Calculations on CrVO4-type indium orthophosphate with r²SCAN yield a density of 4.776 g/cm³, a mean distance to the nearest neighbour of 1.626 Å, a lattice constant a of 5.334 Å, a lattice constant b of 8.029 Å, a lattice constant c of 6.813 Å and a mean distance from the P site to its 4 nearest neighbours of 1.541 Å. In experiments on it, the density is 4.9 g/cm³ and a = 5.308, c = 6.767 Å (X-ray diffraction, on the paper's own axes). Calculations on BeZn3Te4 (P-4m2) with r²SCAN yield a formation energy of -0.52 eV per atom. Calculations on barium aluminum oxide (No. 40) with DD-RSH-CAM yield a calculated band gap of 7.77 eV. Experimentally, BaAl2O4 (P63) has a band gap of 5.8 eV (approximate). Calculations on Mg2Hg2S2SeTe (Cm) with HISS yield a calculated band gap of 1.26 eV.